We ran r2SCAN+rVV10 on a neutral missing W atom (next to 6 S) in ordered WS1.5Se0.5 (P3m1, #156) (24-atom cell, from the pure elements) (remark: doubtful: it includes the strain energy of another functional's geometry) and found that its formation enthalpy is 6.47 eV.

We ran PBE on Cl substituting for O (site 2 of 2) in BaSr2Ti3O9 (P-3m1) (1 in 18) and found that its calculated largest energy gap near the Fermi level is 1.733 eV and its calculated energy gap between occupied and unoccupied states is 0.000 eV.

We ran Stillinger-Weber (force field) on CdZn4S4Se (R3m) and found that its V/N is 21.4 Å³/atom.

When the (001) rocksalt YBi surface (9.5 Å film) is calculated with PBE, the average nearest-neighbor distance is 3.107 Å, the separation of the film's two opposite outermost atomic planes is 6.580 Å and the shortest interatomic distance d_min is 3.041 Å.

When the (010) surface of Na2MnCl4 (Pbam) (17.6 Å film) is calculated with PBEsol, the CBM depth below vacuum is 3.30 eV.

We ran r²SCAN on a neutral missing O atom (site 4 of 4) in LiNiP2O7 (C2, #5) (33-atom cell) and found that its N(E) within ~0.4 eV of EF is 0.110 states/eV per atom, its spin polarization P close to the Fermi level is -34.40 %, its M_tot per cell is 5 μ_B and its largest single-site spin moment (m_max) is 1.644 μ_B.

We ran PBE on pyrite-type PtAs2 and found that its V/N is 18.7 Å³/atom. In experiments on PtAs2 (Pa-3), the volume is 17.70 Å³/atom (diffraction).

We ran PBE on the (010) facet of tantalum niobium oxide TaNbO5 (P21/m, #11) (5.7 Å film) and found that its ionization potential (IP) is 5.99 eV.